| compound | symmetry | case | method | remark | result | experiment |
|---|---|---|---|---|---|---|
| Ta$_2$WB$_6$ | R-3m | +1% axial strain in the [11-20] direction | vdW-DF-C09 | - | computed band gap 0.00 eV | - |
| 24R-silicon carbide | - | - | r2SCAN | - | hole mass (harmonic mean over directions) 0.597 m_e | SiC (6H, P63mc): hole mass 1 m_e (p-type, Hall measurements) |
| CaCd$_2$P$_2$ | P-3m1 | - | GW (G₀W₀@PBE) | - | computed band gap 1.53 eV | band gap 1.58 eV (powder, photoluminescence) |
| BiOF | R-3m | - | WC | - | computed smallest direct gap 3.187 eV | BiOF (P4/nmm): band gap 3.4 eV |
| Ru2Sb3 | R-3c | - | PBEsol | doubtful: the cell is unstable against strain in DFT | elastic constant C11 111.0 GPa; elastic constant C12 175.0 GPa; elastic constant C13 111.7 GPa; elastic constant C33 172.9 GPa; elastic constant C44 77.35 GPa | - |
| silane | I-43m | ε$_{biax}$ = -0.8% in the (111) plane | r²SCAN+D3(BJ) | doubtful: two programs disagree under rVV10 | volume 13.0 Å³/atom | - |
| Ru$_2$Ni$_9$As | P4/mmm | - | PET-OMat-S (machine-learned potential) | - | energy of formation 0.06 eV/atom | - |
| CB$_4$Cl$_6$O | R3m | 1 GPa | optB88-vdW | - | computed band gap 4.05 eV | - |